Simulation summary

PET-OMat-S (machine-learned potential) predicts that HfTa3Nb4 (space group I41/amd) has an isotropic aggregate V<sub>S</sub> of 1.270 km s⁻¹ and a θ<sub>D</sub> from the mean sound velocity of 162.1 K.
r2SCAN predicts that Al<sub>7</sub>As<sub>4</sub>Sb<sub>3</sub> (space group R3) has an isotropic aggregate V<sub>S</sub> of 3.131 km s⁻¹ and a θ<sub>D</sub> from the mean sound velocity of 351.6 K.
PBEsol predicts that NbO<sub>2</sub> (space group I4<sub>1</sub>/amd) has an isotropic aggregate V<sub>S</sub> of 4.158 km s⁻¹ and a θ<sub>D</sub> from the mean sound velocity of 608.7 K. Measurements on NbO2 (I41/a) find a Debye temperature of 597 K (from elastic constants, from low-temperature ultrasonic elastic constants). Measurements on NbO2 (tetragonal, I41/a) find a transverse speed of sound of 4.069 km/s (298 K, Hill average from single-crystal constants, ultrasonic pulse).
r2SCAN gives MnCo<sub>2</sub>In<sub>3</sub> (space group P4/mmm) an isotropic aggregate V<sub>S</sub> of 2.223 km s⁻¹ and a θ<sub>D</sub> from the mean sound velocity of 291.3 K.
SevenNet-l3i5 (machine-learned potential) gives Co<sub>2</sub>AgCu (space group I-4m2) an isotropic aggregate V<sub>S</sub> of 2.302 km s⁻¹ and a θ<sub>D</sub> from the mean sound velocity of 327.5 K.
PBEsol gives MgSbTe<sub>2</sub>Cl (space group C2/m) an isotropic aggregate V<sub>S</sub> of 1.756 km s⁻¹ and a θ<sub>D</sub> from the mean sound velocity of 187.5 K.
PBEsol gives Rh<sub>2</sub>CoPtAl<sub>4</sub> (space group R-3m) an isotropic aggregate V<sub>S</sub> of 2.508 km s⁻¹ and a θ<sub>D</sub> from the mean sound velocity of 357.8 K.
PBEsol predicts that Ga4BP5 (space group I-4m2) has an isotropic aggregate V<sub>S</sub> of 3.870 km s⁻¹ and a θ<sub>D</sub> from the mean sound velocity of 485.7 K.
PBEsol predicts that Fe3Pt12Cu (space group P4/mmm) (remark: not the ground state) has an isotropic aggregate V<sub>S</sub> of 2.261 km s⁻¹ and a θ<sub>D</sub> from the mean sound velocity of 311.3 K.
PBEsol gives Mn<sub>5</sub>Ir (space group Cmmm) an isotropic aggregate V<sub>S</sub> of 3.521 km s⁻¹ and a θ<sub>D</sub> from the mean sound velocity of 513.8 K.
PBEsol predicts that TiMnIr6 (space group P-6m2) has an isotropic aggregate V<sub>S</sub> of 3.123 km s⁻¹ and a θ<sub>D</sub> from the mean sound velocity of 431.4 K.
r2SCAN predicts that InAlB<sub>2</sub>P<sub>4</sub> (space group I-42m) has an isotropic aggregate V<sub>S</sub> of 4.507 km s⁻¹ and a θ<sub>D</sub> from the mean sound velocity of 580.6 K.